Computed values

Crystal  Space group  Case  experiment  Functional  Remark  Result
CoAl2  #63  -  -  LDA  -  D(E) averaged from about 0.2 eV below to about 0.2 eV above EF 0.463 states/eV per atom
La2Al2O2Se3S  #26  -  -  r²SCAN+D3(BJ)  -  harmonic mean of the directional hole effective masses 0.525 m_0
Nb3Mo2Rh  #123  -  -  BEEF-vdW  -  V/N 17 Å³/atom
Ga3AlBP5  #160  -1.5% uniaxial strain along [11-20]  -  r²SCAN  -  lowest ω_opt(Γ) (< 0 if imaginary) 64.45 cm⁻¹
PtSi4C4Sn  #156  +1.5% biaxial strain in the (11-20) plane, other dimensions held  -  PET-OMat-S (machine-learned potential)  without LO-TO splitting  highest Γ-point phonon frequency 839 cm⁻¹
V4CN  #164  -  -  HSE06  -  V/N 10 Å³/atom
TaIrGe  #216  +1% biaxial strain in the (110) plane  -  PBEsol  -  V/N 18 Å³/atom
Lu10CuAu  #139  -1.2% uniaxial strain along [001]  -  PET-OMAD-S (machine-learned potential)  without LO-TO splitting  highest Γ-point phonon frequency 112 cm⁻¹
Mn4Pd3Ni  #123  -  -  r²SCAN  -  lowest ω_opt(Γ) (< 0 if imaginary) 76.36 cm⁻¹
KCdYF6  #149  -  -  PET-MAD-S 1.6 (machine-learned potential)  without LO-TO splitting  highest Γ-point phonon frequency 450 cm⁻¹
SnCd5S2Te4  Cm  on the lattice of SnGe5S2Te4  -  HSE06  -  D(E) averaged from about 0.4 eV below to about 0.4 eV above EF 0.091 states/eV per atom
beta-beryllia  -  -  BeO (wurtzite, P63mc): band gap = 10.6 eV  PBEsol+D3(BJ)  -  calculated lowest direct band-gap energy E_dir 7.156 eV
SrThCl6  #148  -  -  r²SCAN+D4  -  calculated lowest direct band-gap energy E_dir 5.223 eV
Sc2InN3  #12  -  -  PBEsol  -  lowest ω_opt(Γ) (< 0 if imaginary) 126.5 cm⁻¹; orientation-averaged phonon thermal conductivity at 300 K 10.18 W/mK; Tr(κL)/3 at 300 K with zero isotopic mass variance 10.18 W/mK
Rb2GeSeTe  P21/m  on the lattice of K2GeSeTe  -  r²SCAN  -  calculated lowest direct band-gap energy E_dir 1.411 eV
Hf2PdN  P63/mmc  -  -  PET-MAD-S 1.6 (machine-learned potential)  -  E_form -1.2 eV per atom
Fr2AgAsCl6  #225  -2.4% biaxial strain in the (001) plane  -  r²SCAN  -  density ρ 4.934 g/cc; mean nearest-neighbor separation 2.743 Å; min. Ag–1NN distance 2.628 Å; maximum first-shell Ag–neighbour separation r_max 2.863 Å; perpendicular strain ε⊥ along the (001) normal 2.553 %
WNb4  #12  -  -  OFR2  -  D(E) averaged from about 0.2 eV below to about 0.2 eV above EF 1.207 states/eV per atom
CrB-type niobium monoboride  #63  +3% shear strain between [001] and [010]  -  PBEsol  without LO-TO splitting  highest Γ-point phonon frequency 636 cm⁻¹
Nb6CN5  #162  -  -  r²SCAN  -  unit cell dimension a 5.181 Å; unit-cell parameter c 5.535 Å; density ρ 8.251 g/cc; mean nearest-neighbor separation 2.209 Å
HfRhCuAl  #216  -  -  HSE06  -  E_form -0.7 eV per atom
AgCd2InS4  #121  -4.5% biaxial strain in the (001) plane  -  PBEsol  -  V/N 24 Å³/atom
Sc2SbSe  #123  -  -  PBEsol  -  E_form -1.3 eV per atom
LiTaIrAl  #216  +4.5% biaxial strain in the (001) plane, other dimensions held  -  PBEsol  -  energy relative to the unstrained structure 67.86 meV atom⁻¹; mean in-plane stress σ∥ (positive = tensile) 15.49 GPa